{"formula": "Ti2V5W5Cd6", "sg": "P4mm", "xc": "r2SCAN meta-GGA", "computed E_g [eV]": 0.0}
{"formula": "GaInCuO4", "sg": "P2/m, #10", "xc": "HSE06 hybrid DFT", "computed E_g [eV]": 2.4}
{"formula": "GaLiSe2", "sg": "P2/m, #10", "xc": "HSE06 hybrid DFT", "computed E_g [eV]": 2.3, "measured": "GaLiSe2 (Pna21): band gap 3.13 eV (295 K, optical transmittance)"}
{"formula": "AgRhMg2Sb2", "sg": "P21/m, #11", "xc": "HSE06 hybrid DFT", "computed E_g [eV]": 0.0}
{"formula": "NaSrWReO8", "sg": "I-4", "xc": "HSE06 hybrid DFT", "computed E_g [eV]": 4.8}
{"formula": "HfSi2P4", "sg": "R3m, #160", "xc": "HSE06 hybrid DFT", "computed E_g [eV]": 0.6}
{"formula": "AlSbSiO6", "sg": "P42nm", "xc": "DD-r2SCANH with spin-orbit coupling", "computed E_g [eV]": 6.2}
{"formula": "WLa2O6", "sg": "P212121, #19", "xc": "HSE06 hybrid DFT", "computed E_g [eV]": 4.9}
{"formula": "Cu2Ti2O5", "sg": "P-1", "xc": "r2SCAN meta-GGA", "computed E_g [eV]": 1.5}
{"formula": "Zr2ThO6", "sg": "P-1, #2", "xc": "HSE06 hybrid DFT", "computed E_g [eV]": 5.6}
{"formula": "HgAl2S4", "sg": "I-4", "xc": "HSE06 hybrid DFT", "computed E_g [eV]": 3.1}
{"formula": "BeCa2N2", "sg": "I4/mmm, #139", "xc": "HSE06 hybrid DFT", "computed E_g [eV]": 2.0}
{"formula": "Zr2CaO5", "sg": "Cmcm, #63", "xc": "HSE06 hybrid DFT", "computed E_g [eV]": 6.0}
{"formula": "AuInO2", "sg": "P63/mmc", "xc": "HSE06 hybrid DFT", "computed E_g [eV]": 1.1}
{"formula": "WTi5Zr3AlO20", "sg": "P-1, #2", "xc": "DD-r2SCANH with spin-orbit coupling", "computed E_g [eV]": 2.1}
{"formula": "IrLa2O6", "sg": "P212121, #19", "xc": "HSE06 hybrid DFT", "computed E_g [eV]": 2.2}